DFT results

crystal & space group & case & method & remark & result & expt. \\
\hline
CuO6PtSr3 & C2/c, no. 15 & Cr dopant on a Pt site (Cr_Pt), 1 in 4 & r2SCAN & not the ground state & net magnetic moment of the simulation cell (spin only) 6 Bohr magnetons; largest single-site spin moment (m_max) 1.765 Bohr magnetons & - \\
F4Nb3O8Ta & Pmm2, no. 25 & - & PBEsol & - & enthalpy of mixing ΔH_mix from the Imma end members TaO2F and NbO2F -0.891 meV per atom & - \\
GeRu4SnZn2 & P4/mmm, no. 123 & neutral antisite Ge on the Zn sublattice (Ge_Zn) (8-fold site), 32-atom cell, from the pure elements & r2SCAN & - & formation enthalpy -0.68 eV & - \\
Co2FeSi & Fm-3m & - & r2SCAN & - & a-axis length 5.598 Å & a = 5.636 Å \\